| Formula | Space group | Case | measured | Functional | Remark | Result |
|---|---|---|---|---|---|---|
| Hf2VAu | P4/mmm | - | - | HSE06 | - | electronic DOS in a window of about ±0.2 eV centered on the Fermi energy 0.779 states/eV per atom; mean Fermi speed 4.266 10⁵ m/s |
| Cd4Zn3S5Te2 | R3m | +0.5% biaxial strain in the (0001) plane | - | r2SCAN+rVV10 | - | volume per atom 25.1 Å3/atom |
| aluminum monoselenide | P63/mmc | - | - | MS2 | - | electronic DOS in a window of about ±0.2 eV centered on the Fermi energy 0.318 states/eV per atom; mean Fermi speed 7.624 10⁵ m/s |
| Ge3Si3C2 | Pmm2 | - | - | HSE12s | - | volume per atom 15.7 Å3/atom |
| TaW2Mo | Immm | - | - | LDA | - | volume per atom 15.6 Å3/atom |
| InGa2AlSb4 | Amm2 | -3% biaxial strain in the (100) plane | - | PBEsol | - | strain energy 17.13 meV per atom; average in-plane normal stress (+ tensile, − compressive) -3.062 GPa |
| In4NSb2As | Pmm2 | - | - | r²SCAN | - | calculated density 5.942 g cm⁻³; average nearest-neighbor distance 2.470 Å; a 4.265 Å; unit cell dimension b 8.669 Å; c 5.983 Å; mean interatomic distance between arsenic and its 4 nearest neighbouring atoms 2.701 Å |
| Sr2SSe | R3m | - | - | PET-OMAD-S (machine-learned potential) | - | energy relative to the P4/mmm phase 73.37 meV per atom |
| SnSb2Te4 | R-3m | -0.5% uniaxial strain along [1-100] | unstrained SnSb2Te4 (R-3m): highest zone-centre phonon 160.9 cm⁻¹ (Raman scattering) | rVV10 | without LO-TO splitting | highest Γ-point phonon frequency 154 1/cm |
| magnesium pyrovanadate | C2/m | on the lattice of Cd2V2O7 | - | LDA | - | computed VBM–CBM gap 2.69 eV |
| Y2TeS | R3m | - | - | PET-OMat-S (machine-learned potential) | - | G_H 42.57 GPa; Young's modulus (Voigt–Reuss–Hill average) 106.8 GPa; C11 113.5 GPa; C12 39.25 GPa; C13 55.10 GPa; C33 133.9 GPa |
| NbSnS2Se2 | P-3m1 | +2.4% biaxial strain in the (0001) plane | - | r²SCAN | - | computed VBM–CBM gap 0.00 eV |
| sodium orthovanadate | I-42m | - | - | r²SCAN | - | frequency of the lowest Γ-point optical mode (negative values denote imaginary frequencies) 136.4 1/cm; average ε_∞ 2.564; orientationally averaged refractive index in the long-wavelength limit 1.601; birefringence Δn (n_e − n_o) -0.001 |
| RuRh4Al5 | P4/mmm | - | - | HSE12 | - | computed VBM–CBM gap 0.00 eV |
| CeIr | P63/mmc | - | - | PBEsol | - | ΔE_f -0.66 eV atom⁻¹ |
| Li2InAlSeS3 | P1 | +1.6% biaxial strain in the (001) plane | - | PBEsol | - | strain energy 1.233 meV per atom; average in-plane normal stress (+ tensile, − compressive) 0.556 GPa |
| MgCrF6 | R-3 | - | - | PBEsol | - | total magnetic moment per atom 0.25 Bohr magnetons per atom |
| W2Mo2S7Se | P3m1 | +1.5% biaxial strain in the (0001) plane, other dimensions held | - | rVV10 | - | strain energy 6.736 meV per atom; average in-plane normal stress (+ tensile, − compressive) 3.692 GPa |
| La3Au3Sb2AsH3 | R3 | - | - | PET-MAD-S 1.6 (machine-learned potential) | - | bulk modulus 70 GPa |
| BeZnI2Br2 | C2 | - | - | HSE06+BSE | - | ground-state direct-exciton binding energy 1.155 eV; lowest bright exciton energy 3.679 eV; n(589 nm) with excitonic effects 2.038 |
| Y2RhGe | Amm2 | - | - | r²SCAN | - | volume per atom 22.2 Å3/atom |
| K2SiP2 | Ibam | - | - | LDA | - | computed lowest direct band-gap energy E_dir 1.614 eV |
| Ca4N2ClI | R-3m | - | - | r²SCAN | - | volume per atom 20.9 Å3/atom |
| LiAgZnIn | F-43m | - | - | r²SCAN | - | ΔE_f -0.16 eV atom⁻¹ |
| Mg3ZnSe4 | R-3m | at 10 GPa | - | PBEsol | - | volume per atom 17.6 Å3/atom |
| LuGa3Al2 | P-3m1 | - | - | r2SCAN-L | - | electronic DOS in a window of about ±0.2 eV centered on the Fermi energy 0.207 states/eV per atom |
| Sn4S5 | I4/m | +1.2% biaxial strain in the (110) plane | - | PET-OMAD-S (machine-learned potential) | - | volume per atom 24.0 Å3/atom |
| V2Ru3In | P4/mmm | - | - | r2SCAN+rVV10 | - | electronic DOS in a window of about ±0.4 eV centered on the Fermi energy 0.937 states/eV per atom |
| Hf3Mo | Immm | - | - | PET-MAD-S 1.6 (machine-learned potential) | - | ΔE_f -0.05 eV atom⁻¹ |
| NiAgIn4 | P4/mmm | at 6 GPa | - | HSE06 | - | frequency of the lowest Γ-point optical mode (negative values denote imaginary frequencies) 83.59 1/cm |
| In3NPAs | P3m1 | - | - | SevenNet-0 (machine-learned potential) | - | volume per atom 23.7 Å3/atom |
| Sr2SiGeO6 | P21 | - | - | r²SCAN | without LO-TO splitting | highest Γ-point phonon frequency 1030 1/cm |